Formula; Space group; experiment; Functional; Remark; Result
U3Cu4Ge4 (uranium copper germanide); No. 71; -; r2SCAN; -; "avg. Bader charge (U) 1.40 e; avg. Bader charge (Cu) -0.19 e; avg. Bader charge (Ge) -0.86 e"
Ca3Zn6Ge5 (calcium zinc germanide); No. 59; -; r2SCAN; -; "zinc 3d occupation number per atom 10; Zn 3d-band center vs. E_F (occupied states) -7.74 eV; germanium 4s occupation number per atom 1.7; Ge 4s-band center vs. E_F (occupied states) -8.62 eV; germanium 4p occupation number per atom 4.0; Ge 4p-band center vs. E_F (occupied states) -2.76 eV"
Y3RhSn3Ge2 (yttrium rhodium tin germanide); No. 189; -; r2SCAN; -; D(E_F) 0.66 per eV per atom
NbMo2 intermetallic; No. 139; -; r2SCAN; -; "hyperbolic window width 0.00 eV; mean interband ε″ (800–2500 nm) 40"
EuAl4 intermetallic; No. 139; saturation moment per atom 1.36 μB (tetragonal BaAl4-type, single crystal, in a saturating field, 2 K, magnetisation versus field); r2SCAN; -; net magnetization 1.40 μB/atom
YPt2In intermetallic; No. 194; -; r2SCAN; -; atomic volume 20.2 A^3/atom
K4La3UTe8; R-3m; -; r2SCAN+rVV10; -; "shortest U–Te bond length 3.20 Å; shortest La–Te bond length 3.23 Å; shortest K–Te bond length 3.51 Å"
Sc4PdZnAl2 intermetallic; No. 166; -; r2SCAN; -; "aluminum 3p occupation number per atom 2.8; Al 3p-band center vs. E_F (occupied states) -2.22 eV"
La2PoO2; No. 139; -; r2SCAN; -; "electron mass m* in the basal (ab) plane 1.8 m_e; conduction-band effective mass along c 1.5 m_e"
C8H14CdCl2N6O2; No. 2; -; r2SCAN+rVV10; -; theoretical smallest valence-to-conduction band separation at the same k-point 4.38 eV
CsRb2BP2; No. 15; -; r2SCAN+rVV10; -; "hole effective mass m_h* at 14° to the [10−1] axis 1.4 m_e; hole effective mass m_h* at 15° to the [101] axis 2.1 m_e; m_h* along b 4.5 m_e"
MnCo2Ni8 intermetallic; No. 12; -; r2SCAN; -; "avg. Bader charge (Mn) 0.68 e; avg. Bader charge (Co) 0.18 e; avg. Bader charge (Ni) -0.13 e"
ZnGaPS; No. 160; -; r2SCAN shifted to the HSE06 gap; -; "long-wavelength refractive index 2.63; electronic part of the relative permittivity (ε_el) 6.93; n(589 nm) 2.81; birefringence in the long-wavelength limit 0.043; birefringence at 589 nm 0.064; Abbe number 12"
Li2AuNpO6; C2/m; -; r2SCAN with spin–orbit coupling; -; "hole-band spin splitting 0.00 meV; spin-splitting parameter α of the valence band 0.00 eV Å; conduction-band spin splitting Δ_c 0.00 meV; spin-splitting coefficient α for conduction electrons 0.00 eV Å"
La2MnCu3Ge4 (lanthanum manganese copper germanide); No. 115; -; r2SCAN with spin–orbit coupling; -; "magnetocrystalline anisotropy constant -0.21 MJ/m³; magnetic anisotropy energy (MAE) -0.24 meV per magnetic atom; total spin magnetisation (μ₀M_spin) 0.25 T"
Tb3CoGaS7; P63; -; r2SCAN; "4f levels left out; 4f moments left out"; "band gap pressure coefficient -49.2 meV/GPa; theoretical V(dE_g/dV) 3.29 eV; theoretical volume deformation potential of the minimum direct band gap 3.29 eV; d ln μ/d ln V of the magnetic moment μ -0.02; bulk modulus (K) 67.0 GPa"
LaMg2Ru; Cmcm; -; r2SCAN; -; bulk elastic modulus 49 GPa
ScPaGeO6; No. 163; -; r2SCAN; -; "electron mass m* in the basal (ab) plane 40 m_e; conduction-band effective mass along c 23 m_e"
DySI; Pmmn; -; r2SCAN+rVV10; -; "elastic tensor component C44 9.2 GPa; elastic tensor component C55 12.9 GPa; elastic tensor component C66 22.2 GPa"
Mg5Pt4Ag intermetallic; No. 123; -; r2SCAN; -; resistivity × MFP, worst axis 15.3 ×10⁻¹⁶ Ω m²
Zr4PtCu intermetallic; No. 123; -; r2SCAN; -; "N_4d(E_F) of Zr in states/(eV·Zr atom) 0.64; N_5d(E_F) of Pt in states/(eV·Pt atom) 0.29; N_3d(E_F) of Cu in states/(eV·Cu atom) 0.13"
Ca2Pd; Pnma; -; r2SCAN; -; "bare Drude plasma energy 3.09 eV; lowest plasmon excitation energy 9.15 eV; localised surface plasmon Q factor (−ε_1/ε_2) for 633 nm light 1.1; α_s (opaque sample) 38 %; fraction of daylight transmitted by a 10-nm-thick film 48 %; hyperbolic window width 0.00 eV"
LaSeF; No. 187; -; r2SCAN; -; "ab-plane hole mass 1.2 m_e; hole effective mass along the c axis 1.3 m_e"
La7Ru3 intermetallic; No. 62; -; r2SCAN; metallic, and in good metals electrons carry most of the heat; "Pugh's ratio B/G 2.68; speed of longitudinal sound waves 2.90 km s⁻¹; shear sound velocity 1.45 km s⁻¹; average acoustic velocity 1.63 km s⁻¹; θ_D 156 K; glass limit of κ_lat 0.34 W m⁻¹ K⁻¹"
Co2NiCu intermetallic; No. 160; -; r2SCAN; -; atomic volume 10.8 A^3/atom
Mn2AuS4 (manganese gold sulfide); No. 227; -; r2SCAN; -; "electric field gradient V_zz at Mn -0.98 ×10²¹ V/m²; EFG asymmetry (Mn) 0.00; absolute value of the nuclear quadrupole coupling constant of manganese 7.79 MHz; highest-frequency Mn NQR line 2.34 MHz; electric field gradient V_zz at Au 0.00 ×10²¹ V/m²; electric field gradient V_zz at S 3.42 ×10²¹ V/m²"
Tl2HgAuCl6 (thallium mercury gold chloride); No. 12; -; r2SCAN+rVV10; -; "avg. Bader charge (Tl) 0.78 e; avg. Bader charge (Hg) 0.88 e; avg. Bader charge (Au) 0.69 e; avg. Bader charge (Cl) -0.52 e"
LaMgCuGa2; I-4m2; -; r2SCAN; -; "electric field gradient V_zz at La 9.18 ×10²¹ V/m²; EFG asymmetry (La) 0.00; absolute value of the nuclear quadrupole coupling constant of lanthanum 45.7 MHz; highest-frequency La NQR line 9.80 MHz; electric field gradient V_zz at Mg -0.67 ×10²¹ V/m²; EFG asymmetry (Mg) 0.00"
BaNdZn3GaO7; No. 186; -; r2SCAN; -; "gallium 4s occupation number per atom 0.5; occupied Ga 4s band center relative to the valence band maximum -5.65 eV; gallium 4p occupation number per atom 0.8; occupied Ga 4p band center relative to the valence band maximum -3.59 eV; oxygen 2p occupation number per atom 5.2; occupied O 2p band center relative to the valence band maximum -2.21 eV"
CsRbZrCl6 (cesium rubidium zirconium chloride); No. 163; -; r2SCAN+rVV10; -; "energy above the hull (EAH) 90 meV per atom; cohesive energy 4.00 eV per atom; density 2.71 g/cm^3"
monoclinic SrC2; -; -; r2SCAN; -; "elastic tensor component C11 79.8 GPa; elastic tensor component C12 31.4 GPa; elastic tensor component C13 23.8 GPa; elastic tensor component C22 70.1 GPa; elastic tensor component C23 58.3 GPa; elastic tensor component C33 70.2 GPa"
Y3Pt4Ga4 intermetallic; No. 71; -; r2SCAN; -; D(E_F) 0.53 per eV per atom